DFT results

[rVV10] tetragonal stannous oxide, +1.2% uniaxial strain along [110]: average volume per atom = 18.8 Å³/atom [experimental value: unstrained SnO (P4/nmm): volume 18.13 Å³/atom (296 K, diffraction)]
[DFT-LDA] T-yttrium orthoniobate: average volume per atom = 11.8 Å³/atom [experimental value: YNbO4 (C2/c): volume 12.22 Å³/atom (diffraction)]
[DFT-LDA] tetragonal Ca₄BiSe₂Cl in No. 139: average volume per atom = 26.1 Å³/atom
[DFT-LDA] trigonal Hg₆STe₅ in No. 156: average volume per atom = 31.8 Å³/atom
[GGA-PBEsol] orthorhombic InAlBi₂ in No. 43: average volume per atom = 34.8 Å³/atom
[DFT-LDA] TiVCrN3 in P3m1: average volume per atom = 8.5 Å³/atom
[r²SCAN] monoclinic In₅NPSb₃ in No. 8: average volume per atom = 28.3 Å³/atom
[HSE12] Y2CoRu2 in Immm: average volume per atom = 19.8 Å³/atom
[GGA-PBEsol] orthorhombic AuIn₂ in No. 62, +1.6% biaxial strain in the (100) plane: average volume per atom = 22.1 Å³/atom [experimental value: unstrained AuIn2 (Fm-3m): volume 22.91 Å³/atom (diffraction)]
[GGA-PBEsol] monoclinic ZrNi₃Ge₂Si₂ in No. 6: average volume per atom = 13.9 Å³/atom
[MACE-MPA-0 (machine-learned potential)] cubic Ga₄As₃Bi in No. 215: average volume per atom = 26.1 Å³/atom
[GGA-PBEsol] rhombohedral Ga₂Al₂N₃P in No. 160: average volume per atom = 12.8 Å³/atom
[PET-OMAD-S (machine-learned potential)] monoclinic In₂Ga₄AsPSb₄ in No. 8: average volume per atom = 28.0 Å³/atom
[PET-OMat-S (machine-learned potential)] Nb2Ti3V4 in P-3m1, +1% biaxial strain in the (0001) plane: average volume per atom = 15.9 Å³/atom
[r²SCAN] orthorhombic HfSn₂SiO₈ in No. 71: average volume per atom = 11.1 Å³/atom
[HSE06+D3] C3H9ClSi in P21/m, at 1 GPa: average volume per atom = 10.1 Å³/atom [experimental value: C3H9ClSi (P21/m) at ambient pressure: volume 11.72 Å³/atom (157 K, diffraction)]
[GGA-PBEsol] Pt2SeO in P4/mmm: average volume per atom = 15.0 Å³/atom
[rVV10] monoclinic HfZrVTe₆ in No. 8, spins alternating (001) planes: average volume per atom = 29.9 Å³/atom
[r²SCAN+rVV10] tetragonal Ba₂Mg₄Ni₂ZnCd in No. 99: average volume per atom = 24.1 Å³/atom
[r²SCAN] monoclinic CaV₂O₆ (calcium metavanadate) in No. 12, -1.5% uniaxial strain along [010]: average volume per atom = 14.2 Å³/atom
[r²SCAN] orthorhombic GaAl₃P₂Sb₂ in No. 38: average volume per atom = 24.6 Å³/atom
[PET-OMAD-S (machine-learned potential)] C54 RuAl₂, +2% biaxial strain in the (001) plane: average volume per atom = 14.1 Å³/atom
[r²SCAN+rVV10] tetragonal Nb₄CrOsB₄ in No. 83: average volume per atom = 11.6 Å³/atom
[MS1] cubic CaCu₄In in No. 216: average volume per atom = 15.4 Å³/atom
[TM] thortveitite-type indium digermanate: average volume per atom = 13.1 Å³/atom [experimental value: volume 12.73 Å³/atom (300 K, diffraction)]
[r²SCAN+D3(BJ)] rhombohedral IrO₂ (iridium dioxide) in No. 166: average volume per atom = 11.8 Å³/atom [experimental value: IrO2 (P42/mnm): volume 10.68 Å³/atom (diffraction)]
[optB88-vdW] PdP2 in Pa-3: average volume per atom = 16.3 Å³/atom
[GGA-PBEsol] monoclinic MgNi₂O₃ in No. 12 (remark: doubtful): average volume per atom = 9.0 Å³/atom
[optB88-vdW] rhombohedral C₄Cl₃CoO₄Ge in No. 146, at 1.5 GPa: average volume per atom = 17.2 Å³/atom
[HISS] orthorhombic SrCuO₂ in No. 63, +2% uniaxial strain along [010]: average volume per atom = 13.9 Å³/atom
[HSE] tetragonal BaMoS₄ in No. 88, +0.8% biaxial strain in the (001) plane: average volume per atom = 28.8 Å³/atom
[GGA-PBEsol] hexagonal Ba₂PbBr₃I₃ in No. 174: average volume per atom = 34.0 Å³/atom